formula; space group; case; method; remark; result; expt.
Ag₄PbBi; F-43m; -; DFT (PBEsol); without LO-TO splitting; highest phonon wavenumber at q = 0 (without LO–TO splitting) 211 cm-1; -
CaO₆Br₂; C2/c; -; DFT (PBEsol); -; volume 14.9 A^3/atom; -
2H-YCuO₂; -; under biaxial strain of +1.2% in the (10-10) plane; DFT-LDA; -; effective mass of electrons 0.67 m_e; -
monoclinic AlNbO₄; -; -0.75% axial strain in the [010] direction; HSE06 hybrid DFT; -; "calculated min. direct gap 5.502 eV; hole eff. mass (directional harmonic avg.) 2.793 m_e; E_strained − E_unstrained 0.609 meV per atom; tension-positive uniaxial stress -2.215 GPa"; -
GaAl₂PAs₂; Imm2; under biaxial strain of -2% in the (100) plane; PET-OMat-S+D3(BJ) (machine-learned potential); -; volume 21.3 A^3/atom; -
LiTiPtGa; F-43m; -; HSE06 hybrid DFT; -; median energy of optical transitions 3.318 eV; -
D022 VAl₃; -; -; optPBE-vdW; -; "average DOS within approximately ±0.2 eV of the Fermi level 0.249 states/eV per atom; average band velocity magnitude at EF 2.043 10⁵ m/s"; -
YCoZn₄; F-43m; -; WC; -; calculated min. direct gap 0.717 eV; -
PbTe; Pm-3m; at a pressure of 4.5 GPa; BEEF-vdW; -; volume 29.9 A^3/atom; PbTe (Fm-3m) at ambient pressure: volume 33.36 Å³/atom (120 K, diffraction)
Au₃TaTe₄; P-42m; under biaxial strain of +2% in the (001) plane; r²SCAN+rVV10; -; calculated VBM–CBM gap 0.00 eV; -
ZrTi₂SnS₈; P3m1; -; r²SCAN-L; -; effective mass of electrons 1.16 m_e; -
pyrochlore Lu₂V₂O₇; Fd-3m; ferromagnetic order; vdW-DF; doubtful: it includes the strain energy of another functional's geometry; formation energy -3.12 eV atom⁻¹; -
Au₄Ag₄Ge; I4/mmm; at the lattice parameters of Au₄Ag₄Sn; HSE06 hybrid DFT; -; average DOS within approximately ±0.2 eV of the Fermi level 0.248 states/eV per atom; -
Mg₆Co₂Ag; P-3m1; -; DFT (PBEsol); -; "second-order elastic constant C13 29.98 GPa; second-order elastic constant C33 127.4 GPa; second-order elastic constant C44 24.56 GPa; largest atomic spin magnetic moment 0.476 μ_B; ν_VRH 0.311; isotropic aggregate VP 4.996 km s⁻¹"; -
CoPd₂; I4/mmm; -; r2SCAN meta-GGA; -; "unit-cell parameter a 2.709 Å; unit cell dimension c 11.31 Å; density 10.87 g cm⁻³; average nearest-neighbor distance ⟨dNN⟩ 2.619 Å"; -
CdMnO3; I4/mcm; -; r2SCAN meta-GGA; not the ground state; magnetic moment 0.60 μB per atom; -